Calculated properties

[GGA-PBEsol] CoGeMnNi (F-43m, cubic): net moment = 1.14 μB per atom [experiment: CoGeMnNi (alloy, Fm-3m): saturation moment per atom 1.025 μB (5 K, magnetisation isotherm to 50 kOe)]
[r²SCAN] ordered W0.25Mo0.75N (P-6m2, hexagonal), +3% (0001) biaxial strain: density of states within about 0.2 eV of the Fermi level = 0.378 states/eV per atom, energy relative to the unstrained cell = 38.70 meV/atom, mean in-plane stress, positive in tension = 19.39 GPa
[GGA-PBE] ordered Sn0.25Si0.25Ge0.5 (C2/m, monoclinic): shortest distance from Ge to its first shell of neighbours = 2.419 Å, longest distance from Ge to its first shell of neighbours = 2.687 Å
[GGA-PBEsol] Ni3Al4 (C2/m), +1.5% shear strain between [001] and [010]: density of states within about 0.2 eV of the Fermi level = 0.492 states/eV per atom, energy relative to the unstrained cell = 0.463 meV/atom, shear stress = 0.700 GPa
[AM05] ordered SrI0.25Br1.75 (Cm, monoclinic): mean electron mass = 0.33 electron masses
[LAK] B5InN6 (P-6m2, hexagonal): theoretical band gap = 0.00 eV
[LDA+SOC] cubic BaCl2 (Fm-3m): theoretical smallest direct gap = 5.265 eV
[r²SCAN] AlB6Mn3O15 (R3, rhombohedral): largest spin moment on one atom = 3.810 μB
[LDA] FH4N Ih, -0.5% (0001) biaxial strain: static permittivity = 3.8
[GGA-PBEsol] CoNi3Al4 (Im-3m), -1% biaxial strain in the (001) plane: volume = 11.6 Å³ per atom
[GGA-PBE] CaS8Ti4 (R-3m, rhombohedral), uniaxially strained by +2% along [11-20]: mean transverse strain = -0.472 %
[PBEsol+U] spinel cadmium chromium sulfide (Fd-3m, cubic), antiferromagnetic order between adjacent (001) planes: largest spin moment on one atom = 3.131 μB [experiment: CdCr2S4 (normal cubic spinel, Fd-3m): ordered moment 3 μB (single crystal, for Cr, 2 K, SQUID magnetometry)]
[GGA-PBEsol] MgSe (R-3m), on the lattice of MnSe: mean distance to the nearest neighbour = 2.652 Å, mean distance from the Mg site to its 6 nearest neighbours = 2.652 Å
[vdW-DF2] rock-salt barium selenide, 0.5 GPa: hole mass (harmonic mean over directions) = 0.500 m_e
[PET-OMAD-S (machine-learned potential)] ScTaCd2As2 (F222): bulk modulus = 108 GPa
[GGA-PBE] MgZnO2 (Pmn21): longest distance from O to its first shell of neighbours = 2.022 Å